Simulation summary

When Fe5Co3Pt2 (space group P4/mmm) (-3% biaxial strain in the (001) plane, other dimensions held) is calculated with DFT-LDA, the net spin moment is 1.8 μB per atom.
When HfPt₂Si (space group P2₁/m) is calculated with PET-OMat-S (machine-learned potential) (remark: doubtful: it relaxed to a cell whose proportions differ from the given one's by over 8%), the modulus of rigidity (Hill average) is 23.64 GPa and the E_Hill is 67.25 GPa.
When spinel CoCr₂O₄ is calculated with GGA-PBEsol, the V/N is 10 Å³/atom. When it is measured, the volume is 10.34 Å³/atom (diffraction).
We ran r²SCAN on a 2D form of CsF and found that its average nearest-neighbour interatomic distance is 2.903 angstrom, its thickness between the outermost atoms is 3.101 angstrom, its lattice parameter along the a axis is 4.167 angstrom and its average nearest-neighbor distance at the 5-coordinate Cs site is 2.943 angstrom.
When LiNiSi₂ (space group Cmcm) is calculated with MACE-MPA-0 (machine-learned potential) (remark: doubtful: it relaxed to a cell whose proportions differ from the given one's by over 8%), the V/N is 15 Å³/atom.
When Ta2PSbS2 (space group Cm) is calculated with AM05 (remark: without LO-TO splitting), the maximum zone-center phonon frequency (no LO-TO splitting) is 393 1/cm.
When C₃Si₂Zn₂ (space group R3m) is calculated with revTPSS (remark: doubtful: it includes the strain energy of another functional's geometry), the formation energy from the elements is 0.4 eV per atom.
We ran MACE-MPA-0 (machine-learned potential) on Fe3PdN (space group Pm-3m) (+1.2% biaxial strain in the (001) plane) and found that its strain energy is 2.408 meV atom⁻¹ and its avg. in-plane stress (+ = tension) is 2.791 GPa.
When tetragonal O₃PbTi (-0.8% [001] uniaxial strain) is calculated with GW (G0W0 from PBE) (remark: doubtful: the step to a band edge, which was taken from another method's bands, may not hold here), the calculated E_gap is 3.8 eV.
When rock salt CHf (space group Fm3̄m) is calculated with GGA-PBE, the average DOS within approximately ±0.2 eV of the Fermi level is 0.141 states/eV per atom, the modulus of rigidity (Hill average) is 184.8 GPa, the E_Hill is 441.5 GPa, the elastic stiffness coefficient c11 is 513.9 GPa, the elastic stiffness coefficient c12 is 104.2 GPa and the elastic stiffness coefficient c44 is 172.6 GPa. As measured, CHf (Fm-3m) has a shear modulus of 195 GPa (room-temperature experiment of Brown et al. 1966), a Young's modulus of 424 GPa (rock salt), a C11 of 500 GPa (B1 NaCl, 298 K), a C12 of 114 GPa (B1 NaCl, 298 K) and a C44 of 180 GPa (B1 NaCl, 298 K).
When Cd3PSb (space group Pmm2) is calculated with GGA-PBE, the average DOS within approximately ±0.2 eV of the Fermi level is 0.181 states/eV per atom.
We ran EAM (force field) on dhcp Al (space group P63/mmc) and found that its V/N is 17 Å³/atom. In experiments on Al (Fm-3m), the volume is 16.60 Å³/atom (diffraction).